Computed values

## monoclinic CeHfO4 [C2/c, #15], neutral Ce antisite on the Hf site, 24-atom simulation cell
PBEsol results
computed largest energy gap near the Fermi level: 2.017 eV
computed gap between the highest occupied and lowest unoccupied levels: 2.017 eV

## rhombohedral ordered Mg0.5Zn0.5O [R3m, #160], neutral O vacancy (next to 3 Mg and 1 Zn), 28-atom simulation cell
HSE06@PBE results
computed largest energy gap near the Fermi level: 2.652 eV
computed gap between the highest occupied and lowest unoccupied levels: 2.652 eV
experimental value: Mg0.5Zn0.5O (alloy): band gap = 4.5 eV (film, metastable solid solution)

## orthorhombic ordered Sn0.25Si0.75O2 [Cmmm, #65], neutral Si vacancy (site 1 of 2), 24-atom simulation cell
HSE06 results
computed largest energy gap near the Fermi level: 3.320 eV
total magnetic moment per cell: 4 μB
largest local spin magnetic moment μ_spin: 0.684 μB

## monoclinic ordered Sn0.5Ge0.5S0.5Se0.5 [Pm, #6], neutral Se antisite on the S site (next to 3 Sn), 32-atom simulation cell
HSE06@PBE results
computed largest energy gap near the Fermi level: 0.938 eV
computed gap between the highest occupied and lowest unoccupied levels: 0.938 eV

## Si5GeN8 [Pm], S substituting for N (site 1 of 8), 1 in 16
PBE results
computed largest energy gap near the Fermi level: 2.225 eV
computed gap between the highest occupied and lowest unoccupied levels: 0.000 eV

## monoclinic ordered Sn0.5Ge1.5SiN4 [Pm, #6]
HSE06 results
computed largest energy gap near the Fermi level: 3.534 eV
computed gap between the highest occupied and lowest unoccupied levels: 3.534 eV

## tetragonal ordered KTa0.5Nb0.5O3 [P4/mmm, #123], neutral H in an interstitial position, 30-atom simulation cell
PBEsol results
computed largest energy gap near the Fermi level: 1.824 eV
computed gap between the highest occupied and lowest unoccupied levels: 0.000 eV
experimental value: undoped KTa0.5Nb0.5O3 (alloy): band gap = 3.6 eV

## Sc4InN5 [I4/mmm], Ge substituting for In, 1 in 5
PBE results
computed largest energy gap near the Fermi level: 0.286 eV
computed gap between the highest occupied and lowest unoccupied levels: 0.000 eV

## WSeTe, Nb atom occupying a W lattice site in a sheet, 14.3% Nb doping
PBEsol results
remark: doubtful: the moment doesn't fit the electron count, so bands are partly filled on this k-mesh
computed largest energy gap near the Fermi level: 1.246 eV
computed gap between the highest occupied and lowest unoccupied levels: 0.000 eV

## Pb2ZrTiO6 [Pm]
HSEsol results
computed largest energy gap near the Fermi level: 3.643 eV
computed gap between the highest occupied and lowest unoccupied levels: 3.643 eV

## rhombohedral NaScO2 [R-3m, #166], Cd atom occupying a Na lattice site, doped at 1 in 7, biaxially strained by +4.5% in the (0001) plane
HSE06 results
computed largest energy gap near the Fermi level: 3.347 eV
computed gap between the highest occupied and lowest unoccupied levels: 0.479 eV
total magnetic moment per cell: 0.988 μB
largest local spin magnetic moment μ_spin: 0.309 μB

## CrO3 [Ama2], neutral O vacancy (site 1 of 3), 32-atom cell
rVV10 results
computed largest energy gap near the Fermi level: 1.085 eV
computed gap between the highest occupied and lowest unoccupied levels: 0.125 eV
experimental value: undoped CrO3 (Ama2): optical gap = 2.0 eV

## tetragonal C3Si [P-4m2, #115], neutral C vacancy (next to 2 C and 2 Si), 32-atom supercell at +1% (001) epitaxial strain
HSE06 results
computed largest energy gap near the Fermi level: 0.746 eV
computed gap between the highest occupied and lowest unoccupied levels: 0.000 eV
largest local spin magnetic moment μ_spin: 0.000 μB

## orthorhombic ordered Sr2Mg0.5Zn0.5N2 [Cmmm, #65], neutral N vacancy (next to 1 Mg), 30-atom simulation cell
r2SCAN results
computed largest energy gap near the Fermi level: 0.937 eV
computed gap between the highest occupied and lowest unoccupied levels: 0.000 eV

## PbF2 [Fm-3m], Si substituting for Pb, 1 in 8
PBE results
computed largest energy gap near the Fermi level: 2.793 eV
computed gap between the highest occupied and lowest unoccupied levels: 2.793 eV
experimental value: undoped PbF2 (cubic, Fm-3m): band gap = 5.0 eV

## orthorhombic ZrGe3Si2N8 [Imm2, #44]
HSE06@PBE results
computed largest energy gap near the Fermi level: 3.121 eV
computed gap between the highest occupied and lowest unoccupied levels: 3.121 eV

## tetragonal CsPbBr3 [I4/mcm, #140], neutral Pb vacancy, 30-atom simulation cell
LDA results
computed largest energy gap near the Fermi level: 2.108 eV
computed gap between the highest occupied and lowest unoccupied levels: 0.000 eV

## tetragonal Na2HgO2 [I4/mmm, #139], neutral Na antisite on the Hg site, 25-atom simulation cell
PBEsol results
computed largest energy gap near the Fermi level: 1.461 eV
computed gap between the highest occupied and lowest unoccupied levels: 0.000 eV

## phase III KNO3
PBE results
computed largest energy gap near the Fermi level: 3.017 eV
computed gap between the highest occupied and lowest unoccupied levels: 3.017 eV

## orthorhombic MgZn2O3 [Pmm2, #25], S atom occupying an O lattice site (site 4 of 4), on 1 of 24 sublattice sites
HSE06@PBE results
computed largest energy gap near the Fermi level: 2.953 eV
computed gap between the highest occupied and lowest unoccupied levels: 2.953 eV
experimental value: MgZn2O3 (alloy, P63mc): band gap = 3.99 eV (film, optical transmission)

## Li2TaNbO6 [R3], Pb substituting for Li (site 1 of 2), 1 in 8
LDA results
computed largest energy gap near the Fermi level: 2.103 eV
computed gap between the highest occupied and lowest unoccupied levels: 0.000 eV

## monoclinic Ba2SrHf3O9 [P2/m, #10], neutral O vacancy (site 3 of 4), 30-atom simulation cell
PBEsol results
computed largest energy gap near the Fermi level: 2.581 eV
computed gap between the highest occupied and lowest unoccupied levels: 0.290 eV

## willemite-II Si3N4 [I-43d, #220], C atom occupying a N lattice site, on 1 of 16 sublattice sites
PBE results
computed largest energy gap near the Fermi level: 2.407 eV
computed gap between the highest occupied and lowest unoccupied levels: 0.892 eV
experimental value: undoped Si3N4 (amorphous): band gap = 5.0 eV (stoichiometric)

## InGa2N3 [P3m1], neutral Ga vacancy (site 1 of 4), 36-atom cell
PBE results
remark: doubtful
computed largest energy gap near the Fermi level: 0.264 eV

## hexagonal ordered W0.5Mo0.5S2 [P-6m2, #187], P atom occupying a S lattice site (next to 3 W), on 1 of 16 sublattice sites
r2SCAN+rVV10 results
computed largest energy gap near the Fermi level: 0.467 eV
computed gap between the highest occupied and lowest unoccupied levels: 0.000 eV
experimental value: undoped W0.5Mo0.5S2 (alloy, P63/mmc): band gap = 1.4 eV (photoluminescence at ambient conditions)

## spinel Zr3N4
RPBE results
computed largest energy gap near the Fermi level: 0.656 eV
computed gap between the highest occupied and lowest unoccupied levels: 0.656 eV
experimental value: Zr3N4 (cubic Th3P4 type, I-43d): band gap = 1.6 eV (direct; spectroscopy combined with theory, soft X-ray spectroscopy)

## orthorhombic Ba2SrTi3O9 [Pmm2, #25], neutral Ba vacancy, 30-atom simulation cell
PBE results
computed largest energy gap near the Fermi level: 2.121 eV
computed gap between the highest occupied and lowest unoccupied levels: 0.000 eV

## trigonal ordered CdSe0.5Te0.5 [P3m1, #156], neutral Se antisite on the Te site, 36-atom simulation cell
HSE06@PBE results
computed largest energy gap near the Fermi level: 0.931 eV
computed gap between the highest occupied and lowest unoccupied levels: 0.931 eV

## trigonal In3P2As [P3m1, #156], Zn atom occupying an In lattice site (next to 1 As and 3 P), 8.33% Zn doping
PBE results
computed largest energy gap near the Fermi level: 0.372 eV
computed gap between the highest occupied and lowest unoccupied levels: 0.000 eV

## orthorhombic ordered Ta1.5Nb0.5O5 [Amm2, #38]
PBE0 results
computed largest energy gap near the Fermi level: 4.972 eV
computed gap between the highest occupied and lowest unoccupied levels: 4.972 eV

## HfO2 [P42/nmc], Si substituting for Hf, under +3% of biaxial strain in the (001) plane, 6.25% Si
PBE0@PBE results
computed largest energy gap near the Fermi level: 6.959 eV
computed gap between the highest occupied and lowest unoccupied levels: 6.959 eV
experimental value: HfO2 (phase not stated): band gap = 6.0 eV (gate oxide)

## trigonal Sn3N4 [P31c, #159], neutral Sn vacancy (site 1 of 2), 28-atom simulation cell
HSE06 results
computed largest energy gap near the Fermi level: 0.625 eV
computed gap between the highest occupied and lowest unoccupied levels: 0.428 eV
total magnetic moment per cell: 4 μB
largest local spin magnetic moment μ_spin: 0.995 μB
experimental value: undoped Sn3N4 (γ, spinel, Fd-3m): band gap = 1.55 eV